Calculated properties

PET-MAD-S 1.6 (machine-learned potential) run on ordered MgSnP1.5As0.5 (C2), +2.25% (001) biaxial strain, out-of-plane dimension fixed (remark: without LO-TO splitting) finished: highest phonon wavenumber at q = 0 (without LO–TO splitting) = 327 cm-1
r2SCAN run on Sr2MgSe3 (strontium magnesium selenide) (Immm) finished: average volume per atom = 27.5 Å^3/atom
r2SCAN run on Ca3In2Al intermetallic (P4/mmm) finished: D(E) averaged from about 0.2 eV below to about 0.2 eV above EF = 0.447 states/eV per atom, intraband plasma frequency ωp (isotropic average) = 5.955 eV, ab-plane unscreened plasma frequency = 5.989 eV, Drude ħω_p (c-axis component) = 5.885 eV, direction-averaged ρλ = 13.13 10⁻¹⁶ Ω m², (ρλ)_ab = 12.96 10⁻¹⁶ Ω m²
vdW-DF2 run on Ni6TaSb (nickel tantalum antimonide) (Cmmm) finished: average volume per atom = 13.7 Å^3/atom
SevenNet-0 (machine-learned potential) run on Sr3In4O9 (R3) finished: shear modulus (VRH average) = 41.39 GPa, E_VRH = 111.1 GPa, elastic stiffness coefficient c11 = 190.2 GPa, elastic stiffness coefficient c12 = 101.1 GPa, elastic stiffness coefficient c13 = 65.05 GPa, elastic stiffness coefficient c33 = 209.3 GPa
r2SCAN run on B2 PdIn finished: calculated density = 10.54 g/cm³, average nearest-neighbour interatomic distance = 2.829 angstrom, unit cell dimension a = 3.267 angstrom, minimum Pd–neighbor distance d_min = 2.829 angstrom [measured: a = 3.246 Å (CsCl type)]
AM05 run on TaVCu6Zn4 intermetallic (I4/mmm) finished: D(E) averaged from about 0.4 eV below to about 0.4 eV above EF = 0.495 states/eV per atom
PBEsol run on zinc-blende CdTe (F-43m), +1% uniaxial strain along [111] finished: average volume per atom = 34.5 Å^3/atom [measured: unstrained CdTe (F-43m): volume 34.01 Å³/atom (diffraction)]
PET-MAD-S 1.6 (machine-learned potential) run on La2GaTe (Cmcm) finished: lowest optical-branch frequency at the BZ center (negative for an imaginary mode) = 29.93 cm-1
PET-MAD-S 1.6+D3(BJ) (machine-learned potential) run on Al4 N3 P1 (Cm) (remark: without LO-TO splitting) finished: highest phonon wavenumber at q = 0 (without LO–TO splitting) = 710 cm-1
mTASK run on CuAu-ordered Al0.5Ga0.5N, 1:1 superlattice finished: computed band gap = 4.07 eV
MACE-MPA-0 (machine-learned potential) run on ordered Cd0.4Hg0.6S0.2Se0.8 (R3m) finished: average volume per atom = 30.0 Å^3/atom
HSE06 run on Heusler Fe2MnGa (remark: not the ground state; doubtful) finished: lowest optical-branch frequency at the BZ center (negative for an imaginary mode) = -106.8 cm-1
PET-MAD-S 1.6 (machine-learned potential) run on As2 In7 Sb5 (R3m) finished: compression modulus = 46 GPa
r2SCAN run on YScN2 (yttrium scandium nitride) (Pmmn) finished: average volume per atom = 13.1 Å^3/atom
r2SCAN run on Sr2CaO3 (P-3m1) finished: average volume per atom = 16.1 Å^3/atom